Calculated properties

Mo₂Ta₂O₁₁ (R3̄m, No. 166) / PBE+D3(BJ) / E_form: -2.38 eV atom⁻¹
TaCrN₂ (P4/mmm, No. 123), (110)-layered antiferromagnetic order / WC / magnetic moment per atom: 0.00 Bohr magnetons per atom
AlSr₂SbO₆ (Fm3̄m, No. 225), at 10 GPa / HSE06@PBE / calculated Eg (direct): 4.304 eV
Ba2Ti2Fe2As4O (I4/mmm), +2.4% biaxial strain in the (001) plane / PBE (remark: doubtful) / electronic DOS in a window of about ±0.4 eV centered on the Fermi energy: 0.721 states/eV per atom / strain energy Es: 12.64 meV per atom / ⟨σ∥⟩ (tension positive): 4.212 GPa
ZnCu₇ (P2/m, No. 10) / PET-OMAD-S (machine-learned potential) / V/N: 11.6 Å³ per atom
Pd2Pt3Ni3 (Pmmm) / PBEsol / calculated E_gap: 0.00 eV
HfSiTe (P4/nmm, No. 129) / PBE+D3(BJ) / V/N: 20.7 Å³ per atom [measured: volume 21.84 Å³/atom (diffraction)]
AlTi₃HfN₃ (P6̄m2, No. 187), -2% [112̄0] uniaxial strain / rSCAN / electronic DOS in a window of about ±0.4 eV centered on the Fermi energy: 0.262 states/eV per atom
MoSeTe (P6̄m2, No. 187), +2.25% biaxial strain in (0001), no Poisson relaxation / HSE06 / calculated E_gap: 0.69 eV
CsSbP₂O₈ (P3̄, No. 147), +0.8% [0001] uniaxial strain / MACE-MPA-0 (machine-learned potential) / V/N: 16.4 Å³ per atom [measured: unstrained CsSbP2O8 (P-3): volume 15.50 Å³/atom (293 K, diffraction)]
Mg₂PBr (R3m, No. 160), (112̄0) in-plane biaxial strain of -2% / PBE (remark: doubtful) / direction-averaged hole mass mh (harmonic mean): 0.355 m_0
SnZrS₄, two-dimensional (2D) nanosheet, +1% in-plane biaxial strain / LDA / CBM depth below vacuum: 6.60 eV